Within GGA-PBEsol, Cu<sub>2</sub>InGaO<sub>4</sub> (P-3m1) (external pressure of 12 GPa) is found to have a mean atomic volume of 11.4 Å³/atom.
Co<sub>2</sub>Pd<sub>3</sub>Si<sub>10</sub> (I4/mmm) was studied in SevenNet-l3i5 (machine-learned potential) (remark: doubtful: it relaxed to a cell whose proportions differ from the given one's by over 8%), where its bulk elastic modulus equals 133 GPa.
TaNb<sub>2</sub>N<sub>3</sub> (Pmn2<sub>1</sub>) ((001) plane strained biaxially by -1.6%) was studied in PET-OMAD-S (machine-learned potential), where its strain-induced change in total energy equals 11.67 meV/atom and its direction-averaged in-plane stress σ<sub>ip</sub> (positive for tension) equals -11.23 GPa.
Within revPBE, Hg3SSeTe (Imm2) is found to have a density of states within about 0.2 eV of the Fermi energy of 0.413 states/eV per atom.
HFeS<sub>2</sub> (Cmcm) was studied in WC, where its density of states within about 0.2 eV of the Fermi energy equals 0.623 states/eV per atom, its spin polarisation near the Fermi level equals -36.56 % and its largest single-site spin moment (m<sub>max</sub>) equals 0.595 μB.
Na<sub>2</sub>H<sub>8</sub>AsPO<sub>10</sub> (Pm) (external pressure of 3 GPa) was studied in GGA-PBEsol, where its electron effective mass m* equals 0.68 m_e.
Y<sub>2</sub>SSe<sub>2</sub> (P-6m2) (under biaxial strain of +2% in the (0001) plane, other dimensions fixed) was studied in SCAN, where its strain-induced change in total energy equals 12.10 meV/atom and its direction-averaged in-plane stress σ<sub>ip</sub> (positive for tension) equals 3.134 GPa.
Sc<sub>2</sub>Fe<sub>7</sub>P<sub>4</sub> (Pmn2<sub>1</sub>) was studied in GGA-PBE, where its largest single-site spin moment (m<sub>max</sub>) equals 1.900 μB.
Within GGA-PBEsol, InGaAlP3 (Cm) (-1% uniaxial strain along [010]) is found to have a unit-cell parameter a of 13.12 Å, a length of lattice vector b of 3.910 Å, a cell parameter along the c axis of 5.624 Å, a crystallographic density D<sub>x</sub> of 3.879 g cm⁻³, an average distance from each atom to its closest neighbor of 2.384 Å and a smallest first-neighbour distance of indium of 2.513 Å.
gallium(III) arsenide was studied in LDA, where its mean atomic volume equals 22.3 Å³/atom. In the lab, it shows a volume of 22.59 Å³/atom (diffraction).
Within GGA-PBE, YBi<sub>2</sub>O<sub>4</sub>Cl (P4/mmm) (uniaxial strain ε = +1.5% along [001]) (remark: doubtful) is found to have a hole effective mass (harmonic mean over directions) of 1.043 m_e.
cubic strontium zirconium oxide (external pressure of 5 GPa) was studied in LAK, where its mean atomic volume equals 14.2 Å³/atom. Experimentally, SrZrO3 (Pnma) at ambient pressure has a volume of 13.79 Å³/atom (diffraction).
FeNiB2 (Pmn21) (-2% biaxial strain in the (001) plane) was studied in LDA, where its mean atomic volume equals 7.4 Å³/atom.
SnSi<sub>5</sub> (P3m1) ((0001) plane strained biaxially by -1%) was studied in GGA-PBE (remark: without LO-TO splitting), where its top zone-centre optical mode equals 480 cm⁻¹.
CuInSn (I4mm) was studied in LDA, where its mean atomic volume equals 19.7 Å³/atom.
SrCaTi2O6 (Fm-3m) was studied in GGA-PBEsol, where its enthalpy of formation equals -3.23 eV atom⁻¹.
Within GGA-PBE, Sn<sub>2</sub>GeC<sub>2</sub> (R3m) is found to have a mean atomic volume of 17.6 Å³/atom.
Hg<sub>2</sub>AsI (R3m) was studied in SevenNet-0 (machine-learned potential) (remark: without LO-TO splitting), where its top zone-centre optical mode equals 159 cm⁻¹.
Within MACE-MPA-0 (machine-learned potential), Na<sub>2</sub>Au (I4/mcm) is found to have a mean atomic volume of 26.0 Å³/atom. Measurements on it find a volume of 25.31 Å³/atom (diffraction).
Within HSEsol, half-Heusler ScPtSb is found to have a calculated electronic band gap of 0.92 eV.
Within GGA-PBEsol, GeSb<sub>2</sub>Se<sub>4</sub> (I-4m2) (external pressure of 6 GPa) is found to have a unit-cell parameter a of 5.504 Å, a cell parameter along the c axis of 10.77 Å, a crystallographic density D<sub>x</sub> of 6.434 g cm⁻³, an average distance from each atom to its closest neighbor of 2.702 Å, a smallest first-neighbour distance of germanium of 2.633 Å and a longest Ge–neighbour distance in the first coordination sphere of 2.755 Å.
Mg<sub>10</sub>GeBi (C2) was studied in r²SCAN, where its density of states within about 0.4 eV of the Fermi energy equals 0.417 states/eV per atom.
NiPd (P-6m2) was studied in PET-OMat-S (machine-learned potential), where its mean atomic volume equals 13.3 Å³/atom.
Within GGA-PBEsol, PbZnS<sub>2</sub> (Cm) ((010) plane strained biaxially by +1.5%) is found to have an electron effective mass m* of 0.21 m_e.